r²SCAN+rVV10 gives KAg [#166] a total magnetic moment per atom of 0.00 μB/atom.

band alignment (HSE06, as a correction to r²SCAN+rVV10) gives alpha-GeS (100) (against: water) an energy difference E_C − E(H⁺/H₂) at pH 7 (HSE06, vacuum scale) of 0.63 eV, a band-edge overpotential for oxygen evolution χ(O₂) at pH 7 (HSE06) of -0.14 eV and a lesser of the available HER and OER overpotentials in neutral water at the HSE06 level of -0.14 eV.

In the lab, WS2 (P63/mmc) shows a volume of 17.68 Å³/atom (diffraction). r²SCAN+rVV10 gives 2H-WS2 an average volume per atom of 18.1 Å³ per atom.

r2SCAN meta-GGA predicts that the H_i defect in PaIr3B2 [#191] has a binding energy of a single interstitial H atom of -0.92 eV, an excess volume of the cell with one added H atom over the pristine cell of 2.7 Å^3 and a change in total magnetic moment of the cell on adding one H atom of -0.50 μ_B.

Experimentally, Pd2B (Pnnm) has a volume of 12.47 Å³/atom (diffraction). GGA-PBE gives Pd2B [#58] an average volume per atom of 12.9 Å³ per atom.

r2SCAN meta-GGA predicts that half-Heusler VNiSb has a D_calc of 7.61 g/cm3, an energy relative to the most stable decomposition products of 36 meV per atom, a cohesive energy of the solid of 4.18 eV atom⁻¹ and a DOS at E_F of 0.59 per eV per atom.

HSE06 hybrid DFT gives calcite LuBO3 [R-3c] a calculated direct band gap of 7.30 eV.

PET-MAD, on a structure that it relaxed and DFT didn't gives the (201) surface of Th2Ni2In [P4/mbm] an adsorption energy of atomic nitrogen with the structure optimized and evaluated by a machine-learning potential of -2.13 eV.

r2SCAN meta-GGA predicts that ZrO2: monoclinic ZrO2 with 1 C and 2 Si added, and 2 Zr removed, structure 25587a has a ΔE vs. initial structure of -1.48 eV.

HSE06 hybrid DFT gives AlAsO4 [#155] a calculated electronic band gap of 5.25 eV.

r2SCAN meta-GGA gives Mn4Fe5Ga2Ge3 [#65] a D_calc of 7.68 g/cm3, an energy relative to the most stable decomposition products of 52 meV per atom, a cohesive energy of the solid of 3.94 eV atom⁻¹ and a DOS at E_F of 0.51 per eV per atom.

r²SCAN+rVV10 gives RbLuZnTe3 [#63] a total magnetic moment per atom of 0.00 μB/atom.

r2SCAN meta-GGA gives Ga2AlP3 [#36] a D_calc of 3.52 g/cm3, an energy relative to the most stable decomposition products of 11 meV per atom and a cohesive energy of the solid of 3.83 eV atom⁻¹.

GGA-PBEsol gives Ca/ZnS(2 ML)/GaP(110) a log10 of the midgap density of states of 13.20 per eV and cm² and an interfacial separation energy of 1.16 J m-2.

GGA-PBE predicts that Cu2ZrGeS4 [#6] has an average volume per atom of 18.8 Å³ per atom.

Our DFT code (PBEsol) predicts that Si: the Si(001) surface with 1 B, 1 Cl and 2 H added, structure c2870d has a ΔE vs. initial structure of -4.36 eV.

LAK gives ordered Hg0.25Zn0.75S [#121] a calculated minimum direct gap minus fundamental gap with the LAK functional of 0.00 eV.

r2SCAN meta-GGA gives LiTlO2 [#141] an ε_∞ (r2SCAN) of 5.93.

r²SCAN+rVV10 predicts that NaAcTe2 (111) [#225] (alternate slab termination) has a surface energy of 0.55 J m-2.

GGA-PBE gives the (110) surface of CaScAg2 [Fm-3m] a surface energy of 0.74 J m-2.

GGA-PBE gives Th2Sn (10-12) [#194] a work function φ of 3.44 eV.

r²SCAN+rVV10 predicts that rock salt ZrP has a ΔE_f of -1.53 eV atom⁻¹.

r²SCAN+rVV10 predicts that BaHfN2 (001) [#129] has a surface energy of 0.73 J m-2.

r²SCAN+rVV10, against HSE06's band edges gives interstitial H in Rb3SbTe4 [R3c] a donor ionization energy of 0.44 eV, an acceptor level of interstitial hydrogen above the valence-band maximum of 1.00 eV and a deepest defect transition level, from the nearer of the VBM and CBM of 0.44 eV.

Quantum ESPRESSO (PBE, equivalent core) predicts that the H2N–Si–NH–Si(O)–OCH3 surface dimer has an oxygen 1s binding-energy shift ΔE_B of 0.55 eV and a Si 2p CLS (left atom) of 1.24 eV.

RPBE gives the (131) surface of CeNiGa2 [Cmcm] a DFT-RPBE adsorption energy E_ad of molecularly adsorbed N2 of -0.30 eV.

HSE06 hybrid DFT gives Cs4Sn2(O2)F10 [#12] a calculated electronic band gap of 5.01 eV.

r2SCAN meta-GGA gives La2Cu3As3 (11-22) [#182] a surface energy of 0.72 J m-2.

r²SCAN+rVV10 gives Li4Re4O8BrF15 [#6] a calculated electronic band gap of 2.57 eV.

GW (G0W0@r²SCAN) gives Be4Al5B11O28 [#3] (start: r²SCAN) a calculated electronic band gap of 10.55 eV.

HSE06+D3 gives TlCuAl2Te4 [#119] a total magnetic moment per atom of 0.00 μB/atom.

GGA-PBE predicts that CsLi2Pt6 [#189] has a calculated electronic band gap of 0.00 eV.